crystal; symmetry; system; theory; remark; result; expt.
(010) calcium acetylide-II surface; -; 6.1 Å thick layer; DFT-PBE; -; theoretical band-gap energy 1.7 eV; -
phosphorus (P); Cmce; S(P) center, 1-in-24 replacement; PBEsol+D3(BJ); -; average DOS within approximately ±0.4 eV of the Fermi level 0.173 states/eV per atom; -
(001) CsGaS₂-mC16 surface; -; 11.1 Å thick layer; hybrid DFT (HSE06); -; electron affinity (EA) 2.3 eV; -
A15 Nb3Ge; Pm-3n; -; DFT-PBEsol; doubtful; average DOS within approximately ±0.4 eV of the Fermi level 1.011 states/eV per atom; -
Na4H3F; P4/mmm; (110) surface, 9.6 Å film; DFT-PBE; -; "slab thickness d between the centres of the outermost atoms 7.298 Å; smallest interatomic separation 2.336 Å"; -
columbite titania; -; V(Ti)⁰ center, periodic cell with 24 atoms; hybrid DFT (HSE06); -; "theoretical widest gap in the density of states around EF 1.703 eV; theoretical energy gap between occupied and unoccupied states 0.043 eV; net spin magnetisation per cell 4 μ_B; largest local magnetic moment (spin contribution) 0.708 μ_B"; TiO2 (Pbcn): optical gap 3.18 eV (nanostructure, roughly, taken as an indirect gap, at an unstated temperature, by EELS and diffuse reflectance, on a nanocrystalline powder)
Cd₈SSe₄Te₃; P3m1; Au(Cd) center (site 7 of 8), 12.5% Au doping; HSEsol; -; theoretical energy gap between occupied and unoccupied states 0.000 eV; -
TiSnSe₄; P2/m; sheet, 2L; DFT (LDA); -; average DOS within approximately ±0.2 eV of the Fermi level 0.235 states/eV per atom; -
Si3CGe2; P3m1; (11-20) surface, 9.1 Å film; DFT-PBEsol; doubtful: the reference from which the result counts may be unsound; γ_surf 0.6 J/m2; -
(110) Heusler Co₂FeSi surface; -; 5.9 Å thick layer; DFT-PBEsol; -; net magnetization 1.2 μ_B/atom; -
elemental silver (Ag); -; -; DFT-PBE; -; lattice parameter along the a axis 4.149 Å; a = 4.08 Å
(100) TiVGeSi₃ surface; C2; 4.2 Å thick layer; WC; doubtful: it includes the strain energy of another functional's geometry; γ_surf 1.8 J/m2; -
rock-salt HfN; Fm-3m; C substituting for N, 1 in 27; DFT-PBE; doubtful; substitutional energy 1.1 eV; -
yttria (Y₂O₃); R-3c; (0001) slab, 7.6 Å thick layer; hybrid DFT (HSE06); -; VBM depth below vacuum 4.9 eV; -
Ga₃AlP₄; Amm2; -; GFN1-xTB (tight binding); -; cell volume per atom 22 Å³ per atom; -
ZrTi2N3; P-3m1; neutral Zr vacancy, 24-atom cell; DFT-PBE; -; average DOS within approximately ±0.4 eV of the Fermi level 0.369 states/eV per atom; -